DFT results

SnCdSe2 (P4mm, #99) by DFT (PBEsol) => DOS within ~0.2 eV of E_F 0.219 states/eV per atom, Fermi-surface average of v_F 4.416 10⁵ m/s
ordered PbSi1.5Ge2.5 (R3m, #160), with the lattice vectors of Sn2Si3Ge5 by DFT (PBE) => DOS within ~0.2 eV of E_F 0.138 states/eV per atom
PdMn3 (P-6m2, #187) by DFT (r2SCAN) (remark: doubtful) => DOS within ~0.2 eV of E_F 0.973 states/eV per atom, Fermi-surface average of v_F 3.069 10⁵ m/s, electron spin polarization in an energy window around E_F -39.96 %, maximum local spin moment 3.019 μB
ordered Hf0.75Zr0.25N (Cmmm, #65), biaxially strained by +2% in the (001) plane, cell otherwise fixed by DFT (PBE) => DOS within ~0.2 eV of E_F 0.338 states/eV per atom, average in-plane stress (σ_xx + σ_yy)/2 (tensile > 0) 11.27 GPa
GaFe2B2 (Cmmm, #65) by LDA (VWN) => DOS within ~0.2 eV of E_F 0.541 states/eV per atom, electron spin polarization in an energy window around E_F -8.64 %, maximum local spin moment 1.268 μB
TiS (titanium(II) sulfide) (P4/nmm, #129), with the lattice vectors of ZrS by DFT (PBEsol) => DOS within ~0.2 eV of E_F 1.000 states/eV per atom, Fermi-surface average of v_F 3.726 10⁵ m/s
AlZr (P4/mmm, #123), -0.8% axial strain in the [001] direction by DFT (PBEsol) => DOS within ~0.2 eV of E_F 0.749 states/eV per atom, Fermi-surface average of v_F 4.886 10⁵ m/s, E_strain 0.429 meV/atom, axial stress under uniaxial loading (tensile positive) -0.919 GPa
HfVS4, sheet by DFT (PBEsol) => DOS within ~0.2 eV of E_F 0.492 states/eV per atom, electron spin polarization in an energy window around E_F 91.98 %, maximum local spin moment 1.001 μB
NbWSe4 (Cmmm) by DFT (r2SCAN) => DOS within ~0.2 eV of E_F 0.658 states/eV per atom
L12 Fe3Pt (Pm-3m, #221) by DFT (PBE) => DOS within ~0.2 eV of E_F 1.122 states/eV per atom, electron spin polarization in an energy window around E_F -60.99 %, maximum local spin moment 2.720 μB; vs experimental value: ordered moment 2.7 μB (for Fe)
NbFePb2O6 (P4/mmm, #123), biaxial ε_∥ = +2.4%, (001) plane by DFT (PBE) (remark: not the ground state; doubtful) => DOS within ~0.2 eV of E_F 0.289 states/eV per atom
BiGa3Hg3Li (P4mm, #99), with the lattice vectors of LiTl3Ga3Bi by DFT (PBE) => DOS within ~0.2 eV of E_F 0.466 states/eV per atom